DFT results

MACE-MPA-0 (machine-learned potential) gives lead titanium oxide [Amm2] (-3% biaxial strain in the (100) plane) a V/N of 12.6 Å^3/atom. As measured, unstrained PbTiO3 (P4mm) has a volume of 12.67 Å³/atom (158 K, diffraction).
PET-OMAD-S (machine-learned potential) gives HgIn [R-3m] (+1.2% biaxial strain in the (0001) plane) a strain energy per atom of 0.715 meV/atom and a ⟨σ∥⟩ (tension positive) of 0.385 GPa.
SevenNet-l3i5 (machine-learned potential) predicts that Ba2ZrSnO6 [P4/mmm] has a bulk elastic modulus of 147 GPa.
SevenNet-l3i5 (machine-learned potential) gives NaAgO [P42/mmc] an energy relative to the F-43m ordering of -15.84 meV/atom.
SevenNet-l3i5 (machine-learned potential) gives rock-salt GaP [Fm-3m] a bulk elastic modulus of 82 GPa. Experiment gives GaP (cubic, F-43m) a bulk modulus of 89 GPa.
DFT (PBE) predicts that LaNdCuO4 [I4mm] (-1.6% uniaxial strain along [110]) has a unit-cell parameter a of 3.960 Å, a lattice parameter c of 12.35 Å, a crystal density of 7.047 g cm⁻³, a mean nearest-neighbour (NN) spacing of 2.184 Å, a minimum distance from Cu to its nearest neighbors of 1.980 Å and a longest Cu bond length in the first coordination shell of 1.980 Å.
DFT (PBEsol) predicts that RbKSn2O3 [R-3m] (-0.5% biaxial strain in the (0001) plane) has a minimum optical phonon frequency ω_min at the Γ point (imaginary modes negative) of -57.97 cm-1.
r2SCAN+D3(BJ) gives In3NPAs [P3m1] (+4.5% biaxial strain in the (0001) plane) a density of states within about 0.2 eV of the Fermi energy of 0.068 states/eV per atom.
r2SCAN meta-GGA predicts that TaNbP2 [Imm2] (-2.4% biaxial strain in the (010) plane) has a minimum optical phonon frequency ω_min at the Γ point (imaginary modes negative) of 169.2 cm-1.
DFT-LDA predicts that LiO [P42/mmc] has a formation energy per atom of -1.41 eV atom⁻¹. As measured, LiO (P63/mmc) has a formation enthalpy of -1.643 eV/atom (298 K, Kubaschewski thermochemical tables).
DFT (PBEsol) predicts that 4H-barium ruthenate [P6_3/mmc] (+1.5% biaxial strain in the (0001) plane) has a strain perpendicular to the (0001) plane of -0.889 %.
SevenNet-0 (machine-learned potential) predicts that Mg4GeSiO8 [P3m1] has a G_Hill of 55.48 GPa, a Hill Young's modulus EH of 141.8 GPa, a C11 of 150.7 GPa, a C12 of 71.18 GPa, a C13 of 61.15 GPa and a C33 of 304.8 GPa.
r2SCAN+D3(BJ) gives bcc indium a V/N of 26.0 Å^3/atom. Experimentally, In (I4/mmm) has a volume of 25.49 Å³/atom (diffraction).
DFT-LDA predicts that Y2Al3BN6 [Cm] has a calculated energy gap of 2.18 eV.
DFT (PBEsol) predicts that In5Al2PAs6 [Imm2] (-1.5% biaxial strain in the (001) plane) has a V/N of 25.8 Å^3/atom.
DFT (PBEsol) gives GeSi5N8 [Pm] (-1.2% biaxial strain in the (010) plane) a calculated energy gap of 3.82 eV.
DFT (PBEsol) predicts that Ba3GeO4 [Pm-3m] has a harmonic mean of the directional hole effective masses of 0.849 m0, a G_Hill of 40.65 GPa, a Hill Young's modulus EH of 105.0 GPa, a C11 of 155.5 GPa and a C12 of 48.37 GPa.
r2SCAN meta-GGA predicts that CoPd2Ni [P2/m] has a density of states within about 0.2 eV of the Fermi energy of 0.999 states/eV per atom, an average band velocity magnitude at EF of 3.022 10⁵ m/s, a spin polarisation of the electronic states near the Fermi level of -74.42 % and a maximum site-projected spin moment of 2.108 Bohr magnetons.
DFT (PBE) predicts that α-cobalt [P6_3/mmc] (+2% biaxial strain in the (0001) plane, other dimensions held) has a magnetic moment of 1.61 μB per atom. Experiment gives unstrained Co (P63/mmc) a saturation moment per atom of 1.7 μB (0 K).
HSE06@PBE predicts that zirconium tetrabromide [P2/c] (on the lattice of ZrCl4) has a calculated direct gap Eg,dir of 3.679 eV.
WC predicts that Fe4CoNi3 [I4/mmm] has a magnetic moment of 1.70 μB per atom.
MACE-MPA-0 (machine-learned potential) gives AgAlTe2 [R3m] a C44 of 7.76 GPa, an isotropic Poisson ratio (VRH) of 0.387, an isotropic aggregate VP of 3.040 km s⁻¹, a shear sound speed (polycrystalline) of 1.306 km s⁻¹ and a θD from elastic constants of 138.4 K.
DFT (PBEsol) gives BaSrFeBiO6 [F-43m] (-0.5% uniaxial strain along [110]) (remark: not the ground state) a V/N of 13.7 Å^3/atom.
DFT (PBEsol) predicts that Pb5C4Ge [R3m] (at 1 GPa) has a relative volume variation of -1.297 %.
HSE06 hybrid DFT gives Mg6SnO7 [R-3m] a calculated energy gap of 0.74 eV.
r2SCAN meta-GGA gives Ag2HfMoF12 [Cmmm] (at 3 GPa) (remark: doubtful: the gap is so narrow that the bands may be crossed or inverted) a calculated energy gap of 0.02 eV.
rev-vdW-DF2 predicts that WReS2Te2 [P-6m2] has a formation energy per atom of -0.26 eV atom⁻¹.
DFT (PBE) predicts that SnGe5Si2 [R3m] (+0.75% biaxial strain in the (0001) plane) has a V/N of 24.6 Å^3/atom.
DFT (PBE) predicts that Fe6Cd2CN [P4/mmm] has a density of states within about 0.2 eV of the Fermi energy of 1.017 states/eV per atom, a spin polarisation of the electronic states near the Fermi level of -62.16 % and a maximum site-projected spin moment of 2.228 Bohr magnetons.
DFT-LDA gives Li2TaNbO6 [C2] (-0.75% biaxial strain in the (001) plane) a longest Nb bond length in the first coordination shell of 2.003 Å and a strain perpendicular to the (001) plane of -0.084 %.
PET-OMat-S (machine-learned potential) gives NaZn2In2 [I4/mmm] a formation energy per atom of -0.01 eV atom⁻¹.
DFT (PBEsol) predicts that Co2PtNiSi4 [Pm] has a density of states within about 0.2 eV of the Fermi energy of 0.259 states/eV per atom.